DFT results

Calculations on TiW7 (Im-3m) with DFT (r2SCAN) yield a N(E) within ~0.4 eV of EF of 0.430 states/eV per atom.
Calculations on Ti7VSi8 (Pmmm) with optPBE-vdW yield a N(E) within ~0.4 eV of EF of 0.640 states/eV per atom.
With PBEsol+SOC, we obtain for the MoMnIrSi(110) surface (F-43m) (thickness t = 4.2 Å) (remark: doubtful) a N(E) within ~0.2 eV of EF of 0.761 states/eV per atom, a largest single-site spin moment (m_max) of 3.328 Bohr magnetons and a maximum absolute site-resolved orbital moment m_orb of 0.038 Bohr magnetons.
Calculations on Cd4SnGeO8 (F-43m) with DFT (r2SCAN) yield a theoretical largest Eg near the Fermi energy of 1.022 eV and a theoretical highest occupied to lowest unoccupied eigenvalue gap of 1.022 eV.
Calculations on the (001) facet of cerium monoxide (CeO) (Fm-3m) (thickness t = 14.8 Å) with DFT (r2SCAN) yield a work function φ of 2.36 eV.
With DFT (r2SCAN), we obtain for Ca2ZrSnPN3 (Pm) a volume of 16.0 Å³ per atom.
With DFT-PBEsol, we obtain for the WPtNi(110) surface (I4mm) (thickness t = 3.8 Å) a N(E) within ~0.2 eV of EF of 1.069 states/eV per atom.
Calculations on a v(Ga) (q = 0) center (site 1 of 2) in Ga3AlP2Sb2 (Amm2) (supercell size: 32 atoms, reference: pure elements) with DFT (LDA) (remark: doubtful: it includes the strain energy of another functional's geometry) yield a formation enthalpy of 2.41 eV.
Calculations on the Ta2Rh2In(001) surface (I4/mmm) (thickness t = 8.4 Å) with r²SCAN+SOC yield a work function φ of 4.61 eV.
Calculations on Y3ScO (R-3m) with DFT (r2SCAN) yield a unit-cell edge length a of 6.895 Å and a c lattice constant of 8.447 Å.
With PET-OMat-S (machine-learned potential), we obtain for NaRhSe2 (R-3m) a volume of 20.9 Å³ per atom.
Calculations on a Gd(Ta) center in wolframite-type gallium orthotantalate (1 of 4 replaced) with hybrid DFT (HSE06) (remark: doubtful: the cell isn't fully relaxed) yield a theoretical largest Eg near the Fermi energy of 3.228 eV, a theoretical highest occupied to lowest unoccupied eigenvalue gap of 1.523 eV, a M_tot per cell of 5 Bohr magnetons and a largest single-site spin moment (m_max) of 6.901 Bohr magnetons. Experiment gives undoped GaTaO4 (P2/c) a band gap of 4.61 eV (powder, diffuse reflectance).